First-principles data

Task: estimate the GGA-PBE result for Cs3BO3 (space group C2/m, monoclinic) (non-spin-polarized).
Answer: average volume per atom 25.4 Å3/atom

Q: What does PBE+U give for VCrScO7 (space group R3, rhombohedral)?
A: The average volume per atom is 19.6 Å3/atom.

Task: estimate the r2SCANh result for Mg2Lu5Li5O12 (space group P4_2/nmc, tetragonal).
Answer: average volume per atom 11.3 Å3/atom

Q: What does r²SCAN give for KSbF6 (space group Ia-3, cubic)?
A: The average volume per atom is 16.4 Å3/atom.

Task: estimate the r2SCAN+rVV10 result for RbGd3N2F4 (space group P-3m1).
Answer: average volume per atom 15.9 Å3/atom

Task: estimate the r2SCAN+rVV10 result for Mo3NaTe3 (space group P6_3/m, hexagonal).
Answer: average volume per atom 24.4 Å3/atom

Task: estimate the r2SCAN+U result for CrCoZnO4 (space group P-4m2, tetragonal).
Answer: average volume per atom 9.8 Å3/atom

Q: What does r2SCAN+U give for MoNi2O6 (space group P-31m, trigonal)?
A: The average volume per atom is 9.7 Å3/atom.

Task: estimate the GGA-PBE result for AlSiO6P (space group I222, orthorhombic).
Answer: average volume per atom 19.5 Å3/atom

Task: estimate the r²SCAN result for FeK2GeTe4 (space group I-42m, tetragonal).
Answer: average volume per atom 32.8 Å3/atom

Q: What does r²SCAN give for MgH2 (space group Pbca)?
A: The average volume per atom is 8.9 Å3/atom.
In experiments on MgH2 (P42/mnm), the volume is 10.27 Å³/atom (diffraction).

Q: What does r²SCAN give for BiHfLu (space group I4/mmm, tetragonal)?
A: The average volume per atom is 25.1 Å3/atom.

Task: estimate the r2SCAN+U result for maricite-type VMnAgO4.
Answer: average volume per atom 12.5 Å3/atom

Task: estimate the r2SCAN+U result for Li3NiFe5F18 (space group P321).
Answer: average volume per atom 11.2 Å3/atom

Task: estimate the GGA-PBE result for SrFeO4 (space group I41/amd).
Answer: average volume per atom 15.9 Å3/atom

Q: What does r²SCAN give for OsMnSr2O6 (space group C2/c, monoclinic)?
A: The average volume per atom is 12.1 Å3/atom.

Task: estimate the GGA-PBE result for ErMgNi4 (space group F-43m).
Answer: average volume per atom 14.2 Å3/atom

Task: estimate the r2SCAN+U result for MoCeCaO6 (space group P-1, triclinic).
Answer: average volume per atom 13.0 Å3/atom

Q: What does r²SCAN give for TlRu2Ge2 (space group I4/mmm, tetragonal)?
A: The average volume per atom is 17.9 Å3/atom.

Q: What does r²SCAN give for Fe2O3 (space group P-31c)?
A: The average volume per atom is 10.5 Å3/atom.
When Fe2O3 (R-3c) is measured, the volume is 10.06 Å³/atom (diffraction).

Task: estimate the r²SCAN result for Ga3Nb2Hf3Si (space group P6_3/mcm, hexagonal).
Answer: average volume per atom 17.5 Å3/atom

Q: What does r²SCAN give for ordered Ba0.5Sr0.5TiO3 (space group R3m, rhombohedral)?
A: The average volume per atom is 12.5 Å3/atom.

Task: estimate the GGA-PBE result for NbTaC (space group P2_13, cubic).
Answer: average volume per atom 13.7 Å3/atom

Task: estimate the r²SCAN result for TiCuSn (space group P63/mmc).
Answer: average volume per atom 16.7 Å3/atom